{"formula": "K2SrSnCl6", "sg": "P4/mmm", "xc": "MACE-MPA-0 (machine-learned potential)", "remark": "without LO-TO splitting", "highest zone-center phonon frequency [cm-1]": 263}
{"formula": "Mn3C", "sg": "Cmcm", "case": "at 6 GPa", "xc": "DFT-PBE", "remark": "doubtful", "lattice constant a [Å]": 2.605, "lattice constant b [Å]": 8.261, "lattice constant c [Å]": 6.649, "density [g/cm³]": 8.208, "mean distance to the nearest neighbour [Å]": 1.974, "experiment": "Mn3C (Pnma) at ambient pressure: density = 7.53 g/cm³ (X-ray)"}
{"formula": "In2GeSiO7", "sg": "Cm, monoclinic", "case": "+1% uniaxial strain along [010]", "xc": "HSE06@PBE", "calculated smallest direct gap [eV]": 4.240}
{"formula": "Mg4PBr5", "sg": "P-62m, hexagonal", "xc": "PET-OMAD-S (machine-learned potential)", "bulk modulus [GPa]": 30}
{"formula": "Li5NCl2", "sg": "R-3m, rhombohedral", "case": "+1.5% uniaxial strain along [1-100]", "xc": "optB88-vdW", "energy relative to the unstrained cell [meV/atom]": 0.715, "uniaxial stress, positive in tension [GPa]": 1.079}
{"formula": "Cs2SrV4O12", "sg": "P4/mmm, tetragonal", "xc": "TPSS", "volume [Å³/atom]": 19.2, "experiment": "volume = 18.40 Å³/atom (diffraction)"}
{"formula": "Mg3SeTe2", "sg": "P3m1", "case": "+0.5% biaxial strain in the (0001) plane", "xc": "HSE06@PBE", "calculated smallest direct gap [eV]": 2.678}
{"formula": "TaMo3S5Te3", "sg": "Pm, monoclinic", "case": "+2.4% uniaxial strain along [100]", "xc": "r2SCAN+D3(BJ)", "volume [Å³/atom]": 21.1}